Formula  Space group  Case  Theory  Remark  Result  expt.
trigonal HfPt$_{2}$Se$_{4}$Te$_{2}$  P$\bar{3}$m1, #164  lattice fixed to that of TiPt$_{2}$Se$_{4}$Te$_{2}$  LDA (VWN)  doubtful  electronic DOS in a window of about ±0.2 eV centered on the Fermi energy 0.294 states/eV per atom  -
chalcopyrite AgGaS2  I-42d  -3% biaxial strain in the (001) plane  MACE-MPA-0 (machine-learned potential)  -  E$_{strain}$ 7.337 meV per atom; mean in-plane stress (negative in compression) -1.816 GPa  -
hexagonal rubidium bromide (RbBr)  P6$_{3}$/mmc, #194  -  DFT (r2SCAN)  -  ε$_{∞}$ (isotropic average) 2.409; long-wavelength refractive index n$_{∞}$ averaged over polarisation directions 1.552; optical birefringence (extraordinary minus ordinary) 0.027  RbBr (Fm-3m): refractive index 1.553 (powder, at 589 nm, grain immersion in white light); RbBr (NaCl structure, Fm-3m): electronic permittivity 2.33 (square of refractive index)
Ca2AsCl  P4/mmm  -  WC  -  volume 24.8 Å³ per atom  -
tetragonal Mo-W-Ru compound Mo$_{4}$WRu$_{3}$  I4/mmm, #139  -  LDA+SOC  doubtful: it includes the strain energy of another functional's geometry  heat of formation 0.27 eV per atom  -
orthorhombic calcium zirconium niobium boride (CaZrNb$_{2}$B$_{8}$)  Immm, #71  -  DFT-PBEsol  -  compression modulus 238 GPa  -
trigonal AlGeO$_{3}$  P$\bar{3}$1m, #162  under an applied pressure of 2.5 GPa  DFT (r2SCAN)  -  ΔV/V$_{0}$ -1.677 %  -
orthorhombic CuPSe  Pmn2$_{1}$, #31  -  DFT (LDA)  -  volume 16.6 Å³ per atom  -
orthorhombic Ta-Ti-Ni-Al compound TaTi$_{2}$Ni$_{6}$Al$_{3}$  Immm, #71  -  DFT-PBEsol  -  electronic DOS in a window of about ±0.4 eV centered on the Fermi energy 0.742 states/eV per atom; modulus of rigidity (Hill average) 57.80 GPa; isotropic Young's modulus in the Voigt–Reuss–Hill (VRH) scheme 157.3 GPa; highest zone-center phonon frequency of the computed cell 332.9 cm^-1; E$_{mix}$ (ref. TiNi$_{2}$Al and TaNi$_{2}$Al, both Fm$\bar{3}$m) 0.640 meV per atom; Poisson's ratio (Voigt–Reuss–Hill average) 0.361  -
trigonal Mg$_{6}$S$_{5}$Se  P$\bar{3}$m1, #164  -  DFT-PBEsol  -  electron effective mass 0.33 m_e  -
tetragonal AgFPbSe  P4/nmm, #129  -  DFT (r2SCAN)  -  heat of formation -1.18 eV per atom  -
TaSi2  Cmcm  -  hybrid DFT (HSE06)  -  computed bandgap 0.00 eV  TaSi2 (P6422): band gap 0 eV (a metal, no gap)
tetragonal Co-Pd compound CoPd$_{3}$  P4/mmm, #123  under biaxial strain of +2% in the (001) plane  DFT (r2SCAN)  -  lowest Γ-point phonon frequency excluding acoustic modes (imaginary reported as negative) 102.3 cm^-1  -
rhombohedral AlAs$_{3}$Ga$_{3}$P  R3m, #160  -  hybrid DFT (HSE06)  -  volume 22.3 Å³ per atom  -
VInBiF6  P3  -  DFT (LDA)  -  net magnetic moment μ 0.33 μB/atom  -
P2O2S  P-3m1  -  vdW-DF-cx  -  electronic DOS in a window of about ±0.2 eV centered on the Fermi energy 0.194 states/eV per atom  -